Computed values

According to r2SCAN, orthorhombic perovskite lanthanum scandate has a calculated density of 5.78 g/cm³, an energy above the convex hull of competing phases of -62 meV atom⁻¹ and an atomization energy per atom of 7.12 eV per atom. Experiment gives it a density of 5.786 g/cm³ (perovskite, from unit-cell volume).
At the r2SCAN+U level, ScMoO2 (space group C2/c, No. 15) shows a mean atomic volume of 14.0 A^3/atom.
According to r2SCAN, orthorhombic zinc silicon nitride has a mean atomic volume of 10.3 A^3/atom.
According to r2SCAN, Y2ZnAl3 (space group Fmmm) has a bulk modulus B of 76 GPa.
According to r2SCAN, a Ti3Si(110) slab (space group P42/n, No. 86) has a workfunction of 3.64 eV.
At the r2SCAN level, natisite-type lithium titanium silicate shows a mean atomic volume of 10.1 A^3/atom.
At the r2SCAN level, PrHI2 (space group R3m, No. 160) shows a mean atomic volume of 30.6 A^3/atom.
At the r2SCAN level, ZnIn2PbP4 (space group I-42m, No. 121) shows a calculated E_g of 0.34 eV.
At the r2SCAN level, RuGe2 (space group Cmce, No. 64) shows a mean atomic volume of 15.9 A^3/atom.
According to r2SCAN, strontium imide (space group Pnma, No. 62) has an ε_∞ (r2SCAN) of 4.27.
According to r2SCAN, YNi5B2 (space group Immm, No. 71) has a mean atomic volume of 11.0 A^3/atom.
At the r2SCAN level, Mg8ZnIr7F48 (space group R-3, No. 148) (remark: the magnetic order is undecided) shows a magnetic moment per atom of 0.14 Bohr magnetons per atom.
According to r2SCAN, a Zr3SiN(130) slab (space group Cmcm, No. 63) has a workfunction of 3.76 eV.
According to r2SCAN, TiRh (space group P4/mmm) has a calculated density of 8.50 g/cm³, an energy above the convex hull of competing phases of 24 meV atom⁻¹, an atomization energy per atom of 5.85 eV per atom and a total density of states (TDOS) at E_F of 1.12 per eV per atom. Measurements on TiRh (phase not stated) find a density of 8.31 g/cm³.
At the r2SCAN level, Zr5ZnSb2 (space group I4/mcm, No. 140) shows a heat of formation of -0.67 eV per atom.
At the r2SCAN+rVV10 level, Ge2Se3 (space group P21/c) shows a G of 15 GPa and a Young's modulus of 38 GPa. Measurements on Ge2Se3 (amorphous) find a shear modulus of 8.86 GPa (glass, listed for glass transition range).
According to r2SCAN+rVV10, Y3Cu2Ga (space group Cmcm, No. 63) has a calculated density of 5.82 g/cm³, an energy above the convex hull of competing phases of 40 meV atom⁻¹, an atomization energy per atom of 4.43 eV per atom and a total density of states (TDOS) at E_F of 0.74 per eV per atom.
At the r2SCAN level, CuZr4Se4S4 (space group F-43m, No. 216) shows a mean atomic volume of 22.6 A^3/atom.
At the HSE06 level, LiNb2O5 (space group Cmcm, No. 63) shows a calculated E_g of 0.63 eV.
According to r2SCAN, a TiGaAl2(112) slab (space group I4/mmm, No. 139) has a DFT-r2SCAN adsorption energy of atomic fluorine of -1.818 eV.
At the G₀W₀@r2SCAN level, orthorhombic barium indate (gap: G0W0, wavelength: 589, thickness: 500) shows a calculated G0W0 band gap to which the spectrum is shifted of 2.57 eV. As measured, it has an optical gap of 2.94 eV (at an unstated temperature, by diffuse reflectance spectroscopy, on a polycrystal).
At the r2SCAN level, Cu2GaBO4 (space group I-4, No. 82) shows a heat of formation of -1.48 eV per atom.
At the r2SCAN level, DyEr6S8 (space group Fm-3m, No. 225) shows a G of 58 GPa and a Young's modulus of 144 GPa.
According to r2SCANh, HgTi8Sn15O32 (space group Cm, No. 8) has a mean atomic volume of 15.1 A^3/atom.